trigonal Tl2Ir2O7 (thallium iridate) (P3121, #152); DFT-r2SCAN; K_0 165 GPa
tetragonal Zn7Ni8Mn(CN)32 (P-42m, #111); DFT-HSE06; calculated E_g 4.90 eV
SrLaRu2O6 (Pmn21); DFT-r2SCAN; maximum on-site magnetic moment 0.88 μB; saturation magnetisation μ_0M_s 0.28 T; absolute value of the spin polarization at E_F 100 %; energetic preference for ferromagnetism over the lowest-lying alternative ordering 41 meV per magnetic atom
B-Nb2O5 (C2/c); DFT-PBEsol; mean atomic volume 12.0 Å³ per atom; vs lab value: volume = 11.91 Å³/atom (diffraction)
Sb2AsS2 (C2/m); r2SCAN+D4; ρ 5.15 g cm⁻³; energy relative to the most stable decomposition products -8 meV/atom; vs lab value: density = 5.21 g/cm³ (pääkkönenite, calculated from X-ray cell)
hexagonal Ag3Mg2AsO6 (P63/mcm, #193); DFT-r2SCAN; ΔH_f -1.55 eV/atom
Cs2MgTe2 (Pnnm); r2SCAN+rVV10; ΔH_f -1.16 eV/atom
CaMn2P2 (P-3m1), (10-11) surface; DFT-r2SCAN; surface energy γ 0.76 J m-2